DFT results

cubic Y₃Ga₅O₁₂ (#230) by HSE06+D3 => computed direct band gap 5.52 eV; vs experiment: optical gap 5.93 eV (8 K, host exciton peak)
InAlP2 (I-42d), on the r2SCAN structure by G0W0@r2SCAN => computed direct band gap 2.57 eV; vs experiment: Al0.5In0.5P (alloy, F-43m): smallest direct gap 2.69 eV (film, 5 K)
cubic Na₂Te (#225) by DFT (PBEsol) => computed direct band gap 2.02 eV
cubic BN by r2SCAN+D3 => computed direct band gap 9.62 eV; vs experiment: BN (hexagonal (h-BN), P63/mmc): smallest direct gap 6.45 eV (film, doped, 300 K, photocurrent excitation spectroscopy)